Sc₅GaN₆ (space group Cm, #8) / PBEsol / static dielectric constant: 13
HfWTi₂Si₄ (space group Pm, #6) / PET-OMat-S (machine-learned potential) / bulk modulus: 164 GPa
ordered Sn₀.₁₂₅Ge₀.₆₂₅Si₀.₂₅ (space group Cmm2, #35), +3% biaxial strain in the (001) plane / HISS+SOC (remark: doubtful) / calculated smallest direct gap: 0.529 eV
HfSnS₄ (space group P3̄m1, #164) / r2SCAN+D3(BJ) / volume: 23 Å³ per atom
CaRhAl (space group P6̄2m, #189) / PBEsol / volume: 19 Å³ per atom
Ba₄BiSb₃O₁₀ (space group P1, #1) / PBEsol / bulk modulus: 47 GPa
SnSi6C (space group P-42m), +1.2% biaxial strain in the (001) plane / PBEsol / calculated band gap: 0.0 eV
Ga₂SiTe (space group I4̄2d, #122) / GLLB-SC / hole mass (harmonic mean over directions): 0.178 m_e
Mn₃Pb (space group Cmcm, #63) / LDA / density of states within about 0.2 eV of the Fermi level: 1.561 states/eV per atom / spin polarisation near the Fermi level: 60.66 % / largest spin moment on one atom: 1.500 μB
SbInSe₃ (space group P2₁/m, #11) / r2SCAN-L / formation energy: -0.4 eV per atom
MnPd₂Pt (space group P4/mmm, #123) / MS-B86bl / volume: 15 Å³ per atom
Y₃ZnNiCuAl₃ (space group P6̄, #174) / MS0 (remark: doubtful: it relaxed to a cell whose proportions differ from the given one's by over 8%) / density of states within about 0.2 eV of the Fermi level: 0.538 states/eV per atom
rhombohedral LaFeO₃, +2.4% biaxial strain in the (0001) plane / LDA / density of states within about 0.2 eV of the Fermi level: 0.734 states/eV per atom / spin polarisation near the Fermi level: -53.59 % / largest spin moment on one atom: 2.929 μB; vs expt.: unstrained LaFeO3 (orthorhombic perovskite, Pnma): ordered moment 3.9 μB (for Fe)
Ga2GeSe (space group I-42d) / r2SCAN+D3(BJ) / volume: 23 Å³ per atom
MgTiGa₂ (space group P4/mmm, #123), +1.6% uniaxial strain along [001] / AM05 / lowest optical phonon at the zone centre (negative if imaginary): 152.0 cm⁻¹
In₄AuSbAs₄ (space group Imm2, #44) / HSE06 / formation energy: -0.2 eV per atom